DFT results

PBEsol gives BaFe2HfO6 in R3 an atomic volume of 12.1 Å3/atom.

HSE06@PBE predicts that Al₂As₄BGa in #8 has a calculated lowest direct band-gap energy E_dir of 0.926 eV.

PBE gives GaAlN2 in P3m1 a static εr of 9.7.

PET-MAD-S 1.6+D3(BJ) (machine-learned potential) predicts that rhombohedral Al₄C₃ has a lowest ω_opt(Γ) (< 0 if imaginary) of 172.5 cm-1.

PBEsol predicts that Au₂CoNiSn₄ in #10 (+2% biaxial strain parallel to (100)) has a N(E) within ~0.2 eV of EF of 0.501 states/eV per atom, a strain energy of 8.797 meV/atom and a mean biaxial stress (tension positive) of 3.695 GPa.

PBEsol predicts that TaNO in C2/m has an atomic volume of 13.4 Å3/atom. When it is measured, the volume is 13.51 Å³/atom (diffraction).

HSE06 predicts that GaN₂Sc in #123 has a calculated lowest direct band-gap energy E_dir of 1.518 eV.

PBE predicts that BrClCsISn in #123 (uniaxial [100] strain of +2.4%, laterally clamped) has an orientationally averaged effective hole mass (harmonic average) of 0.070 m_e and a uniaxial stress (+ tensile, − compressive) of 0.837 GPa.

WC gives a nanosheet of InSbSeTe₂ (constrained to the BiSbSeTe₂ lattice) (remark: doubtful) an ionisation energy of 5.42 eV.

PET-OMat-S (machine-learned potential) predicts that CsCl-type CuZr (remark: without LO-TO splitting) has a highest optical phonon frequency at Γ of 156 cm-1.

r2SCAN gives CdInO₄Sc in #74 (uniaxial strain ε = -3% along [100]) a calculated lowest direct band-gap energy E_dir of 2.402 eV.

PET-OMAD-S (machine-learned potential) gives HfZr2N3 in C2/m (C2/m order with 44% unlike pairs) a bulk modulus B of 250 GPa.

Stillinger-Weber (force field) predicts that Zn2STe in P-4m2 (-1.5% biaxial strain in the (110) plane) has a strain energy of 3.497 meV/atom and a mean biaxial stress (tension positive) of -1.570 GPa.

PBE predicts that GeSi in #25 (+1.5% biaxial strain parallel to (001)) has an electron effective mass m* of 0.11 m_e.

PBE predicts that AsHfNi in #62 has an E_form of -0.79 eV/atom.

SevenNet-l3i5 (machine-learned potential) gives Al₂Mo in #164 (remark: without LO-TO splitting) a highest optical phonon frequency at Γ of 334 cm-1.

PBE gives TiW in Cmmm (+2.4% uniaxial strain along [001]) an atomic volume of 16.3 Å3/atom.

PBE gives B20 GeRu (under biaxial strain of +2% in the (111) plane, other dimensions fixed) a strain energy of 13.31 meV/atom and a mean biaxial stress (tension positive) of 7.456 GPa.

rSCAN predicts that HfN₄TaW₂ in #25 (Pmm2-ordered, unlike-pair fraction 67%) (remark: doubtful: it includes the strain energy of another functional's geometry) has a total energy minus that of the Pmm2 configuration in which 44% of pairs are unlike of -24.67 meV/atom.

PBEsol gives Al₃MoNi₃Ti in #160 a N(E) within ~0.2 eV of EF of 0.512 states/eV per atom.

PBEsol gives Co₃Cu₂Ta in #8 a calculated density of 11.38 g/cm3, a mean nearest-neighbor separation of 2.440 angstrom, a unit-cell parameter a of 10.63 angstrom, a cell parameter along the b axis of 3.581 angstrom, a unit cell dimension c of 7.433 angstrom and a β (conventional cell) of 90.10 deg.

PBE predicts that O₈VW₃ in #65 (remark: doubtful) has a N(E) within ~0.4 eV of EF of 0.449 states/eV per atom.

MACE-MPA-0 (machine-learned potential) predicts that Ag₂Cu₃InSn₂ in #6 (uniaxial strain ε = +2% along [010]) has a strain energy of 1.008 meV/atom and a uniaxial stress (+ tensile, − compressive) of 0.876 GPa.

PBE+D3 gives tetragonal OSn (remark: without LO-TO splitting) a highest optical phonon frequency at Γ of 454 cm-1.